Task: estimate the PBE+D3(BJ) result for Bi2Sb2SeTe5 (space group R3m, no. 160) ((0001) biaxial strain, ε = -1.5%).
Answer: lattice constant a 4.221 Å, lattice constant c 60.56 Å, density 7.349 g/cm³, mean distance to the nearest neighbour 3.026 Å, shortest distance from Se to its first shell of neighbours 3.001 Å and longest distance from Se to its first shell of neighbours 3.064 Å

Q: What does revPBE give for PdNi (space group Pmmn, no. 59) (ferromagnetic configuration) (remark: doubtful: it includes the strain energy of another functional's geometry)?
A: The energy of formation is 0.0 eV/atom.

Task: estimate the GW (G0W0@PBE) result for Sb2Se2Te (space group R-3m, no. 166).
Answer: calculated smallest direct gap 0.311 eV

Q: What does PBEsol give for Au2PdIn (space group P3m1, no. 156)?
A: The density is 14.52 g/cm³, the mean distance to the nearest neighbour is 2.755 Å, the lattice constant a is 3.065 Å, the lattice constant c is 8.651 Å and the mean distance from the Pd site to its 12 nearest neighbours is 2.903 Å.

Task: estimate the PBE result for double perovskite Sr2CuWO6 (pressurized to 10 GPa).
Answer: volume 12 Å³/atom
Experimentally, Sr2CuWO6 (I4/m) at ambient pressure has a volume of 12.40 Å³/atom (diffraction).

Task: estimate the PBEsol result for ZrTiSe4 (space group I-4m2, no. 119).
Answer: volume 23 Å³/atom
As measured, ZrTiSe4 (P2/m) has a volume of 23.13 Å³/atom (diffraction).

Q: What does r2SCAN give for Rb2TeBrF6 (space group Fm-3m, no. 225) (lattice fixed to that of Cs2TeBrF6)?
A: The density of states within about 0.2 eV of the Fermi level is 0.402 states/eV per atom.

Task: estimate the r2SCAN result for LaLuSe3 (space group C2/m, no. 12).
Answer: mean distance from the Se site to its first shell of neighbours 3.192 Å